[PBE+D3(BJ)] Nb4Se5Te3 [P3m1]: volume = 23 A^3/atom
[PBE+D3] rhombohedral ordered In1.5Ga0.5O3 [No. 146], (0001) biaxial strain, ε = +1.5%: average electron effective mass = 0.16 m_e
[LDA] trigonal TaHf5C4Si2 [No. 164]: heat of formation = -0.9 eV/atom
[PET-OMat-S (machine-learned potential)] SnCd2SeTe2 [P3m1] (remark: doubtful: it includes the strain energy of another functional's geometry): heat of formation = -0.3 eV/atom
[PBE] lonsdaleite Si: bulk modulus B_0 = 88 GPa; vs experiment: Si (Fd-3m): bulk modulus 99 GPa (experimental reference value)
[PBE] CsCl-type CsAu [Pm-3m], at 2 GPa: volume = 37 A^3/atom; vs experiment: CsAu (Pm-3m) at ambient pressure: volume 38.71 Å³/atom (diffraction)
[PBEsol] trigonal PbSi2CGe2 [No. 156]: DOS within ~0.2 eV of E_F = 0.306 states/eV per atom
[PBEsol] tetragonal MnFePd3Ni3 [No. 115], (100) biaxial strain, ε = -1.6%: lattice parameter c = 7.286 Å, theoretical density = 10.18 g/cm^3, avg. NN distance r_NN = 2.517 Å, min. Mn–1NN distance = 2.606 Å, distance from Mn to its farthest first-shell neighbor = 2.712 Å, out-of-plane strain ε_⊥ for the (100) orientation = 1.926 %
[PET-OMat-S (machine-learned potential)] rhombohedral MgZr [No. 166] (remark: without LO-TO splitting): highest-frequency Γ mode without LO–TO splitting = 246 cm-1
[PBE] tetragonal ZnLiAl [No. 99]: volume = 17 A^3/atom
[PBE0@PBE] trigonal LaLuO3 [No. 156], +1% [0001] uniaxial strain (remark: doubtful: the k-points may have missed a band edge, or a crossing of bands): computed energy band gap = 6.8 eV; vs experiment: LaLuO3 (Pnma): optical gap 5.6 eV (at an unstated temperature, on a single crystal)
[PBEsol] orthorhombic Ta2CN [No. 44], Imm2 atomic arrangement with 62% mixed pairs: volume = 11 A^3/atom